DFT results

DFT-r2SCAN gives Sc4NiAl3 in P4/mmm, no. 123 an abs. cross section per particle volume (small sphere in water, 400–700 nm) of 15 μm²/μm³ and an abs. cross section per particle volume (small sphere in water, 700–1350 nm) of 4.5 μm²/μm³.
DFT-r2SCAN predicts that Hf3NbC4 in Cmmm has a bulk modulus B of 264 GPa.
DFT-r2SCAN gives CaHfTeO6 in P-31c, no. 163 a nearest-neighbour Te–O distance of 1.93 Å, a nearest-neighbour Hf–O distance of 2.09 Å and a nearest-neighbour Ca–O distance of 2.41 Å.
DFT-r2SCAN gives CsRhTiS3 in P2_1/m, no. 11 a nearest-neighbour Rh–S distance of 2.28 Å, a nearest-neighbour Ti–S distance of 2.40 Å and a nearest-neighbour Cs–S distance of 3.40 Å.
DFT-r2SCAN predicts that La2Ni4ZnAs3 in P-4m2 has an interband ε_2 at 0.5 eV of 71, an interband ε_2 at 0.75 eV of 29, an interband ε_2 at 1 eV of 20, an interband ε_2 at 1.25 eV of 21, an interband ε_2 at 1.5 eV of 15 and an interband ε_2 at 2 eV of 12.
r²SCAN + SOC predicts that Tl2Y2ZrSe6 in C2/m, no. 12 has a valence-band spin splitting of 0.00 meV, a k-linear spin-splitting coefficient of the valence band of 0.00 eV Å, a CB spin splitting of 0.00 meV and a k-linear conduction-band spin-splitting coefficient of 0.00 eV Å.
r²SCAN shifted to the HSE06 gap predicts that Pd2Sc2O7 in Fd-3m has a refractive index in the long-wavelength limit of 2.70, a high-frequency dielectric constant of 7.30, an index of refraction at 589 nm of 2.93, a V-number of 9.1, a photon energy at which the direct absorption coefficient reaches 1 μm⁻¹ of 3.08 eV and a computed absorption onset energy minus bandgap of 0.01 eV.
DFT-r2SCAN gives Cu2HfSeS2 in C2/m an elastic modulus c11 of 136 GPa, an elastic modulus c12 of 44.1 GPa, an elastic modulus c13 of 42.1 GPa, an elastic modulus c22 of 130 GPa, an elastic modulus c23 of 38.0 GPa and an elastic modulus c33 of 77.4 GPa.
DFT-r2SCAN gives quaternary Heusler MnCoNiGa a magnetization M of 1.26 μB/atom. In experiments on MnCoNiGa (F-43m), the saturation moment per atom is 1.117 μB (5 K, SQUID magnetometry).
DFT-r2SCAN predicts that Mg5PdPt4 in P4/mmm, no. 123 has a hyperbolic spectral bandwidth Δ(ħω) of 0.00 eV and an avg. Im ε_inter for λ from 800 to 2500 nm of 22.
DFT-r2SCAN predicts that Au4InSi in P-1, no. 2 has a 3p orbital population per Si atom (occupied states) of 3.0 and a centre of gravity of the occupied Si 3p states with respect to the Fermi energy of -4.23 eV.
DFT-r2SCAN gives NaRh2(P2O7)2 in P-1, no. 2 a computed band gap E_g of 0.00 eV.
r²SCAN+rVV10 predicts that Pd2IrTe6 in P-31m, no. 162 has a mean atoms-in-molecules (AIM) basin volume for Pd of 18.4 Å3, a mean atoms-in-molecules (AIM) basin volume for Ir of 20.1 Å3 and a mean atoms-in-molecules (AIM) basin volume for Te of 27.2 Å3.
DFT-r2SCAN predicts that TiWB2 in Amm2, no. 38 has a computed E_g^SOC of 0.00 eV.
r²SCAN+rVV10 gives BaLaRh in R-3m, no. 166 a reflectivity at 450 nm of 47 %, a reflectivity at 550 nm of 44 %, a reflectivity at 633 nm of 44 % and a reflectivity at 650 nm of 45 %.
DFT-r2SCAN predicts that Ti4In in Immm has a DOS at the Fermi level of 0.66 per eV per atom.
DFT-r2SCAN predicts that Li2Sn in Cmcm, no. 63 has an avg. Im ε_inter for λ from 800 to 2500 nm of 19.
DFT-r2SCAN predicts that Y5Co2Ge in I4/mcm, no. 140 has an abs(C_Q) for Ge of 10.7 MHz and a maximum germanium nuclear quadrupole resonance (NQR) frequency of 1.78 MHz.
DFT-r2SCAN gives Ca6AuGa5 in Cmmm, no. 65 a modulus of elasticity in shear of 23.6 GPa, an elastic modulus (E) of 60.1 GPa, a Poisson ratio (ν) of 0.27, a crystal density of 4.50 g/cm^3, a B of 44.2 GPa and a universal anisotropy of 2.4.
DFT-r2SCAN predicts that Rh4Pd in Immm has a position of the reflectivity dip of 410 nm and a dip reflectance of 75 %.
DFT-r2SCAN predicts that ZrPd6Te in P4/mmm, no. 123 has a 5p orbital population per Te atom (occupied states) of 4.0 and a centre of gravity of the occupied Te 5p states with respect to the Fermi energy of -4.72 eV.
DFT-r2SCAN predicts that Mg8In3Bi2 in Cmmm, no. 65 has a density of states at the Fermi energy including spin-orbit interaction of 0.32 per eV per atom.
r²SCAN+rVV10 shifted to the HSE06 gap gives C16H14N2O in P-1, no. 2 a refractive index in the long-wavelength limit of 1.79, a high-frequency dielectric constant of 3.20, an index of refraction at 589 nm of 1.84, a zero-frequency electronic birefringence Δn(0) of 0.202, a Δn at 589 nm of 0.228 and a V-number of 19.
DFT-r2SCAN predicts that Y2Ni3Sn5 in Cmc21 has a product of resistivity and electron mean free path along the least favourable axis of 55.3 ×10⁻¹⁶ Ω m².